Simulation summary

When the (11-20) surface of SnCdTe₂ (space group R-3m, #166) (4.4 Å thick layer) is calculated with DFT (PBEsol), the average nearest-neighbor distance is 2.819 Å, the slab thickness between the outermost nuclei is 2.501 Å and the shortest nearest-neighbor distance is 2.793 Å.
We ran r2SCAN meta-GGA on the (101) surface of tetragonal barium iron arsenide (space group I4/mmm, #139) (11.3 Å thick layer) (remark: doubtful) and found that its work function φ is 4.1 eV. Experiment gives BaFe2As2 (122-type iron arsenide, I4/mmm) a work function of 1.8 eV ((001) face, photoemission spectroscopy).
We ran r2SCAN meta-GGA on the (110) surface of stishovite (silicon(IV) oxide) (space group P4₂/mnm, #136) (11.9 Å thick layer) and found that its CBM depth below vacuum is 3.5 eV. Experiment gives SiO2 (amorphous) an electron affinity of 0.9 eV (298 K).
We ran PBE+U on the (001) surface of rutile cobaltous fluoride (6.4 Å thick layer) and found that its largest on-site spin moment is 2.772 Bohr magnetons.
When ScInGaN₃ (space group P3m1, #156) is calculated with DFT (PBEsol) (remark: without LO-TO splitting), the highest-frequency Γ mode without LO–TO splitting is 617 cm⁻¹.
We ran optB88-vdW on the (110) surface of SrPd₂BiP (space group I4mm, #107) (8.9 Å thick layer) (remark: doubtful: the cells may differ in a second way, such as a distortion that only some of them made, so their differences needn't come from the stated change) and found that its work function φ is 3.8 eV.
We ran DFT (PBEsol) on the (110) surface of columbium carbide (space group F-43m, #216) (8.5 Å thick layer) and found that its E_surf is 2.2 J m-2. In experiments on NbC (Fm-3m), the mean surface energy is 2.35 J/m².
When In3Ga2P3As2 (space group Imm2) is calculated with DFT (PBE), the formation energy is -0.3 eV atom⁻¹.
We ran WC on the (0001) surface of beta-trisilicon tetranitride (space group P6₃/m, #176) (7.3 Å thick layer) and found that its E_surf is 3.0 J m-2. As measured, Si3N4 (phase not stated) has a mean surface energy of 1.8 J/m² (powder, clean, not oxidised).
When Bi3SbS6 (space group Cm) is calculated with rev-vdW-DF2, the formation energy is -0.4 eV atom⁻¹.
We ran PBE+D3(BJ) on Hg substituting for Ga (site 2 of 4) in Ga4TeSe2S (space group P3m1) (1 in 16) (remark: doubtful: the moment doesn't fit the electron count, so bands are partly filled on this k-mesh) and found that its calculated widest gap in the density of states around E_F is 0.396 eV and its calculated energy gap between occupied and unoccupied states is 0.000 eV.
We ran PET-OMat-S (machine-learned potential) on a neutral Hf-on-Ti antisite in HfTiSe₂Te₂ (space group P3m1, #156) (relative to the pure elements, supercell of 24 atoms) (remark: doubtful: it includes the strain energy of another functional's geometry) and found that its defect formation energy is -0.5 eV.